Simulation summary

We ran AM05 on the (100) surface of CuZnAl4 (I422) (6.2 Å film) and found that its work function is 4.14 eV.
We ran r²SCAN on ordered W0.5Mo0.5N(100) surface (Imm2, orthorhombic) (5.7 Å thin film) and found that its work function is 4.54 eV.
When the (11-20) facet of hafnium tungsten nitride HfWN2 (P-6m2, hexagonal) (8.8 Å thin film) is calculated with PBE, the work function is 4.23 eV.
We ran PBE+D3(BJ) on a sheet of 4H-NbSe2 (P-6m2, hexagonal) (2-layer slab) and found that its work function is 5.56 eV. In the lab, NbSe2 (P63/mmc) shows a work function of 5.9 eV.
When the (11-20) surface of AlB2-type VB2 (P6/mmm) (4.5 Å film) is calculated with MS2, the work function is 5.32 eV. Measurements on VB2 (P6/mmm) find a work function of 3.88 eV (probably effective work function, type uncertain, thermionic emission).
We ran LDA on the (10-10) facet of tantalum niobium nitride Ta2NbN3 (P-62c, hexagonal) (4.5 Å thin film) and found that its work function is 4.38 eV.
We ran PBE on a sheet of FeAsTe3 and found that its work function is 4.70 eV.
When B2 RhAl(110) surface (Pm-3m, cubic) (4.2 Å thin film) is calculated with LDA, the work function is 4.86 eV.
We ran vdW-DF-C09 on the (001) facet of Ni3In2Bi2 intermetallic (C2/m, monoclinic) (10.2 Å thin film) and found that its work function is 4.13 eV.
When the (110) facet of AgAl3 intermetallic (P2/c, monoclinic) (14.3 Å thin film) is calculated with r²SCAN, the work function is 4.26 eV.
When NiAs-type CrTe(11-20) surface (P6_3/mmc, hexagonal) (6.0 Å thin film) is calculated with PBE, the work function is 4.06 eV.
When the (100) facet of hafnium cobalt nickel silicide HfCoNiSi2 (I-4m2, tetragonal) (7.4 Å thin film) is calculated with PBE, the work function is 4.16 eV.
When V3GeN(110) surface (Cmcm, orthorhombic) (11.5 Å thin film) is calculated with PBEsol, the work function is 3.89 eV.
When the (010) surface of AuCuSn8 (C222) (5.8 Å film) is calculated with PBEsol, the work function is 3.81 eV.
We ran LDA on ScCoTeSe(11-20) surface (P3m1, trigonal) (7.4 Å thin film) and found that its work function is 4.56 eV.
We ran PBEsol on the (110) surface of Li4BaN2 (I41/amd) (6.8 Å film) and found that its work function is 2.75 eV.